Calculated properties

At the vdW-DF-cx level, ZrSSe (P63mc) shows a calculated smallest direct gap of 1.141 eV.
At the PET-MAD-S 1.6 (machine-learned potential) level, ZrNb4C2N3 (R3m) shows an elastic constant C44 of 156.9 GPa.
According to DFT-PBEsol, NiSi2 (Fm-3m) (+2% biaxial strain in the (110) plane) has a density of states within about 0.2 eV of the Fermi level of 0.309 states/eV per atom, a mean Fermi velocity of 6.505 10⁵ m/s, an energy relative to the unstrained cell of 7.543 meV/atom and a mean in-plane stress, positive in tension of 4.654 GPa.
According to DFT-PBE, HgCdS$_2$ (P3m1) (remark: without LO-TO splitting) has a top optical phonon of 275 cm⁻¹.
According to DFT-PBEsol, body-centered cubic tantalum metal (+4.5% biaxial strain in the (110) plane, other dimensions held) has a calculated band gap of 0.00 eV. When unstrained Ta (Im-3m) is measured, the band gap is 0 eV (a metal, no gap).
According to DFT-PBEsol, a nanosheet of As$_6$SSe$_4$Te$_4$ (on the lattice of Sb6SSe4Te4) (remark: doubtful: a control may not isolate what it is meant to, or may not be quite as described) has a hole mass (harmonic mean over directions) of 0.955 m_e.
According to DFT-PBE, HfZrGe2O8 (I-4) (-2.25% biaxial strain in the (001) plane, other dimensions held) has a calculated band gap of 4.13 eV.
According to PBE+D3(BJ), W$_4$Se$_7$Te (P3m1) (+3% biaxial strain in the (0001) plane, other dimensions held) has a mean electron mass of 0.45 electron masses.
At the r2SCAN+rVV10 level, AlNiY (P-62m) shows a density of states within about 0.2 eV of the Fermi level of 0.702 states/eV per atom.
At the PBE0 level, W$_2$S$_3$Se (Cm) (+1% biaxial strain in the (100) plane) (remark: doubtful: it includes the strain energy of another functional's geometry) shows an energy relative to the unstrained cell of 2.641 meV/atom.
At the DFT-PBEsol level, Sn$_3$Sr$_2$BaO$_9$ (P4/mmm) (on the lattice of BaSr2Ti3O9) (remark: doubtful) shows a hole mass (harmonic mean over directions) of 1.097 m_e.
At the DFT (r2SCAN) level, W (Im-3m) shows a volume of 15.7 Å³ per atom. In experiments on it, the volume is 15.85 Å³/atom (diffraction).
According to HSE06@PBE, perovskite-type RbNbO3 (Amm2) has a calculated smallest direct gap of 4.819 eV.
At the SevenNet-l3i5 (machine-learned potential) level, TiSiC$_2$ (P6$_3$mc) shows a volume of 11.9 Å³ per atom.
At the DFT-PBEsol level, KBiCrO3 (Imm2) shows an energy of formation of -1.26 eV per atom.
At the DFT-PBE level, Al$_3$GaN$_4$ (Pm) (Pm order with 33% unlike pairs) shows a density of 3.931 g/cm³, a mean distance to the nearest neighbour of 1.909 Å, a lattice constant a of 5.082 Å, a lattice constant b of 3.150 Å, a lattice constant c of 10.91 Å and a β of the conventional cell of 90.03 °.
At the optB88-vdW level, sulvanite-type copper tantalum selenide (+0.8% uniaxial strain along [111]) shows a calculated smallest direct gap of 1.951 eV.
According to DFT-PBE, Ir6Pt (R-3m) has a lattice constant a of 2.745 Å, a lattice constant c of 47.09 Å, a density of 21.86 g/cm³, a mean distance to the nearest neighbour of 2.720 Å, a shortest distance from Pt to its first shell of neighbours of 2.745 Å and a longest distance from Pt to its first shell of neighbours of 2.798 Å.
According to DFT (r2SCAN), Zr$_2$SrBaO$_6$ (Pmm2) (+1.5% biaxial strain in the (001) plane) has an energy relative to the unstrained cell of 7.081 meV/atom and a mean in-plane stress, positive in tension of 5.048 GPa.
According to PET-OMat-S (machine-learned potential), VNbTi$_2$Si$_8$ (Pmm2) has a volume of 14.2 Å³ per atom.
At the DFT-PBE level, Mn$_2$CaGe$_2$ (I4/mmm) shows a density of states within about 0.2 eV of the Fermi level of 0.555 states/eV per atom, a spin polarisation near the Fermi level of -32.41 % and a largest spin moment on one atom of 2.277 μB. As measured, it has an ordered moment of 2.67 μB (for Mn, 2 K, neutron powder diffraction).
According to DFT-PBE, Mn$_8$Ta$_4$Tm (I4/mmm) has an energy of formation of -0.07 eV per atom.
According to DFT-PBEsol, WTa2N3 (P-6m2) (on the lattice of WMo2N3) has a density of states within about 0.2 eV of the Fermi level of 0.330 states/eV per atom.
According to DFT (r2SCAN), W$_2$MoO$_9$ (Cmmm) (+1.5% uniaxial strain along [001]) has a volume of 15.1 Å³ per atom.
At the vdW-DF-C09 level, B2 ScAg (Pm-3m) shows a bulk modulus of 96 GPa.
At the DFT (LDA) level, CuCr4FeS8 (F-43m) shows a density of states within about 0.4 eV of the Fermi level of 0.378 states/eV per atom, a spin polarisation near the Fermi level of 68.36 % and a largest spin moment on one atom of 2.832 μB. In experiments on CuCr4FeS8 (F-43m), the ordered moment is 3.06 μB (powder, for Fe, neutron diffraction).
At the DFT-PBEsol level, NbTiO$_4$ (I4$_1$/a) shows an energy of formation of -2.82 eV per atom.
According to DFT-PBEsol, HfSiC$_2$ (R3m) (remark: without LO-TO splitting) has a top optical phonon of 776 cm⁻¹.
At the DFT-PBE level, InCuAu (Cmcm) (-2% biaxial strain in the (001) plane) shows a lattice constant a of 3.196 Å, a lattice constant b of 14.08 Å, a lattice constant c of 4.616 Å, a density of 12.00 g/cm³, a mean distance to the nearest neighbour of 2.721 Å and a shortest distance from Cu to its first shell of neighbours of 2.712 Å.
According to GLLB-SC, SnSi$_5$C$_6$ (P3m1) (+2% uniaxial strain along [0001]) has a calculated band gap of 1.74 eV.
At the PET-OMat-S+D3(BJ) (machine-learned potential) level, MoSeTe (R3m) shows a volume of 21.8 Å³ per atom.
According to DFT-PBEsol, Zn$_4$MgO$_5$ (Imm2) (+2.4% uniaxial strain along [010], other dimensions held) (remark: doubtful) has a hole mass (harmonic mean over directions) of 0.560 m_e.